DFT results

Calculations on TaSiGe2 (R3m) with WC yield a density of states within about 0.2 eV of the Fermi level of 0.651 states/eV per atom and a mean Fermi velocity of 2.897 10⁵ m/s.
Calculations on AgTa2Sb3 (P-4m2) with DFT (r2SCAN) yield a density of states within about 0.2 eV of the Fermi level of 0.489 states/eV per atom.
With DFT (PBE), we obtain for PbOsAs2 (R3m) (at 4 GPa) a density of states within about 0.2 eV of the Fermi level of 0.692 states/eV per atom and a mean Fermi velocity of 4.429 10⁵ m/s.
Calculations on fluorite-type Al2Cu with DFT (PBE) yield a density of states within about 0.2 eV of the Fermi level of 0.286 states/eV per atom and a mean Fermi velocity of 11.33 10⁵ m/s.
Calculations on HfZrC2 (P4/mmm) (-1.2% uniaxial strain along [001]) with DFT (PBEsol) yield a density of states within about 0.2 eV of the Fermi level of 0.143 states/eV per atom, an energy relative to the unstrained cell of 2.877 meV/atom and a uniaxial stress, positive in tension of -6.107 GPa.
With RPBE, we obtain for Ti2SiGe (C2/m) (-3.6% biaxial strain in the (010) plane, other dimensions held) a density of states within about 0.2 eV of the Fermi level of 0.466 states/eV per atom.
With r2SCAN+rVV10, we obtain for Sb2GaP3 (P-6m2) a density of states within about 0.2 eV of the Fermi level of 0.317 states/eV per atom.
Experiment gives Na (Im-3m) a plasma energy of 5.7 eV (Drude fit to optical data). Experiment gives Na (bcc, Im-3m) a plasma energy of 5.71 eV (optical). Calculations on hcp Na with DFT (PBEsol) yield a density of states within about 0.2 eV of the Fermi level of 0.467 states/eV per atom, a mean Fermi velocity of 10.52 10⁵ m/s, a Drude plasma energy (mean over directions) of 6.042 eV, a Drude plasma energy (in the basal plane) of 6.039 eV, a Drude plasma energy (along c) of 6.046 eV and a resistivity times mean free path, ρλ (mean over directions) of 13.92 10⁻¹⁶ Ω m².
Calculations on InBNSb (P3m1) (+2.4% biaxial strain in the (0001) plane) with DFT (LDA) yield a density of states within about 0.2 eV of the Fermi level of 0.130 states/eV per atom, an energy relative to the unstrained cell of 13.17 meV/atom and a mean in-plane stress, positive in tension of 5.306 GPa.
With DFT (PBEsol), we obtain for TiSi (Cmmm) (-1% biaxial strain in the (010) plane) a density of states within about 0.2 eV of the Fermi level of 0.565 states/eV per atom, a mean Fermi velocity of 4.283 10⁵ m/s, an energy relative to the unstrained cell of 2.394 meV/atom and a mean in-plane stress, positive in tension of -2.170 GPa.
Calculations on CoNi2Cu (P2/m) with revPBE yield a density of states within about 0.2 eV of the Fermi level of 1.292 states/eV per atom, a mean Fermi velocity of 2.416 10⁵ m/s, a spin polarisation near the Fermi level of -73.13 % and a largest spin moment on one atom of 1.677 μB.
With PBE+D3(BJ), we obtain for Au (at 4 GPa) a density of states within about 0.2 eV of the Fermi level of 0.281 states/eV per atom and a mean Fermi velocity of 13.54 10⁵ m/s.
With DFT (PBEsol), we obtain for Pt2AuAg (Pmm2) a density of states within about 0.2 eV of the Fermi level of 0.468 states/eV per atom and a mean Fermi velocity of 6.934 10⁵ m/s.
Calculations on HfZrN2 (P-6m2) (+3% biaxial strain in the (11-20) plane) with revTPSS yield a density of states within about 0.2 eV of the Fermi level of 0.301 states/eV per atom.
Calculations on ZrMoS5 (I4mm) (at 2 GPa) with DFT (PBEsol) yield a density of states within about 0.2 eV of the Fermi level of 0.499 states/eV per atom.
With DFT (PBE), we obtain for YZn5 (P6/mmm) a density of states within about 0.2 eV of the Fermi level of 0.344 states/eV per atom.
Calculations on Ge2Ga2Te5 (P-3m1) (+1.2% biaxial strain in the (0001) plane) with rev-vdW-DF2 (remark: doubtful) yield a density of states within about 0.2 eV of the Fermi level of 0.381 states/eV per atom and an energy relative to the unstrained cell of 1.733 meV/atom.
With DFT (PBE), we obtain for KTiPCl (R3m) (remark: doubtful) a density of states within about 0.2 eV of the Fermi level of 0.464 states/eV per atom and a spin polarisation near the Fermi level of 90.30 %.
With DFT (PBEsol), we obtain for CuAuZn2Ge2 (R3m) (-3% uniaxial strain along [0001]) a density of states within about 0.2 eV of the Fermi level of 0.303 states/eV per atom, an energy relative to the unstrained cell of 4.009 meV/atom and a uniaxial stress, positive in tension of -2.445 GPa.
With DFT (r2SCAN), we obtain for Cd2BiBr (R-3m) (at 2 GPa) a density of states within about 0.2 eV of the Fermi level of 0.266 states/eV per atom and a mean Fermi velocity of 7.663 10⁵ m/s.
Calculations on a nanosheet of VZrTiS6 with DFT (r2SCAN) yield a density of states within about 0.2 eV of the Fermi level of 0.342 states/eV per atom, a spin polarisation near the Fermi level of 95.57 % and a largest spin moment on one atom of 1.167 μB.
Calculations on Mo4Ag (Fmmm) (+3% uniaxial strain along [010], other dimensions held) with DFT (PBE) yield a density of states within about 0.2 eV of the Fermi level of 0.691 states/eV per atom, an energy relative to the unstrained cell of 12.52 meV/atom and a uniaxial stress, positive in tension of 8.411 GPa.
With DFT (PBE), we obtain for In4NPAs2 (R3m) a density of states within about 0.2 eV of the Fermi level of 0.101 states/eV per atom.
Calculations on Mn3Ir (P63/mmc) (-1.5% uniaxial strain along [1-100]) with PBE+SOC yield a density of states within about 0.2 eV of the Fermi level of 1.096 states/eV per atom.
In the lab, unstrained Fe0.5Ni0.5 (alloy, Fm-3m) shows an ordered moment of 2.54 μB (single crystal, for Fe, 300 K, disordered, neutron scattering). Calculations on L10 NiFe (P4/mmm) (-0.75% uniaxial strain along [001]) with DFT (PBEsol) yield a density of states within about 0.2 eV of the Fermi level of 0.647 states/eV per atom, a mean Fermi velocity of 4.585 10⁵ m/s, a spin polarisation near the Fermi level of -45.20 % and a largest spin moment on one atom of 2.671 μB.
With DFT (PBE), we obtain for Ti2PbCN2 (P3m1) (on the lattice of Ti2SnCN2) (remark: doubtful) a density of states within about 0.2 eV of the Fermi level of 0.122 states/eV per atom.
With DFT (r2SCAN), we obtain for AuSn8Sb (C222) (at 2 GPa) (remark: doubtful) a density of states within about 0.2 eV of the Fermi level of 0.491 states/eV per atom.
With WC, we obtain for a sheet of TaVNb2S8 (+1.2% biaxial strain in its plane) a density of states within about 0.2 eV of the Fermi level of 0.560 states/eV per atom and a largest spin moment on one atom of 1.236 μB.
With DFT (r2SCAN), we obtain for a nanosheet of HfNbS4 a density of states within about 0.2 eV of the Fermi level of 0.368 states/eV per atom.
With DFT (r2SCAN), we obtain for In3PSb2 (I4/mmm) (+0.8% uniaxial strain along [100]) a density of states within about 0.2 eV of the Fermi level of 0.554 states/eV per atom, an energy relative to the unstrained cell of 0.348 meV/atom and a uniaxial stress, positive in tension of 0.500 GPa.
With DFT (PBE), we obtain for NbV2In (Ama2) a density of states within about 0.2 eV of the Fermi level of 1.296 states/eV per atom.
With DFT (r2SCAN), we obtain for ScV3As5 (P-62m) a density of states within about 0.2 eV of the Fermi level of 0.643 states/eV per atom, a spin polarisation near the Fermi level of 29.83 % and a largest spin moment on one atom of 1.542 μB.